{"formula": "CrAs", "sg": "Pnma", "measured": "volume = 15.57 Å³/atom (diffraction)", "xc": "GGA-PBEsol", "V/N [A^3/atom]": 14.5}
{"formula": "InSb", "case": "r2SCAN+rVV10 optimized structure", "measured": "band gap = 0.17 eV (298 K)", "xc": "r2SCANh", "calculated E_gap [eV]": 0.51}
{"formula": "IrSe2", "sg": "Pnma", "measured": "volume = 19.35 Å³/atom (diffraction)", "xc": "r2SCAN-L", "V/N [A^3/atom]": 20.2}
{"formula": "geikielite (MgTiO3)", "case": "structure from r2SCAN relaxation", "measured": "band gap = 3.7 eV (298 K)", "xc": "HSE06 with spin-orbit coupling", "calculated smallest direct band-gap energy E_g,dir [eV]": 5.33}
{"formula": "A15 Cr3Si", "xc": "r2SCAN+D3", "compression modulus [GPa]": 167}
{"formula": "CoP3", "sg": "Im-3, cubic", "xc": "DFT-LDA", "shear modulus (isotropic average) [GPa]": 128, "Young's modulus (isotropic average) [GPa]": 309, "polycrystalline Poisson's ratio ν": 0.205, "single-crystal elastic constant C11 [GPa]": 361, "single-crystal elastic constant C12 [GPa]": 81.8, "single-crystal elastic constant C13 [GPa]": 81.8}
{"formula": "W", "sg": "Im-3m", "measured": "a = 3.165 Å (bcc, 298 K, average of several determinations, X-ray diffraction)", "xc": "OFR2", "lattice constant a [angstrom]": 3.155}
{"formula": "CsSmCdSe3", "sg": "Cmcm, orthorhombic", "case": "r2SCAN+rVV10 optimized structure", "measured": "band gap = 2.45 eV (single crystal, (001) face)", "xc": "B3LYP", "remark": "4f levels left out", "calculated smallest direct band-gap energy E_g,dir [eV]": 3.37}
{"formula": "Ag2GeS3", "sg": "Cmc21, orthorhombic", "measured": "volume = 22.06 Å³/atom (diffraction)", "xc": "B3LYP", "V/N [A^3/atom]": 24.1}
{"formula": "KEuPSe4", "sg": "P21/m", "xc": "vdW-DF-cx", "spin moment at the Eu site [μ_B]": 6.73}
{"formula": "1T-ZrS2", "sg": "P-3m1, trigonal", "measured": "refractive index = 3.14 (in the basal plane)", "xc": "RPBE", "remark": "it relaxed far from the starting structure; of the electrons alone, at long wavelengths", "refractive index": 2.52, "birefringence magnitude": 1.26}
{"formula": "Cs2TeI6", "sg": "Fm-3m, cubic", "measured": "a = 11.72 Å (cubic)", "xc": "r2SCAN+rVV10", "lattice constant a [angstrom]": 11.683}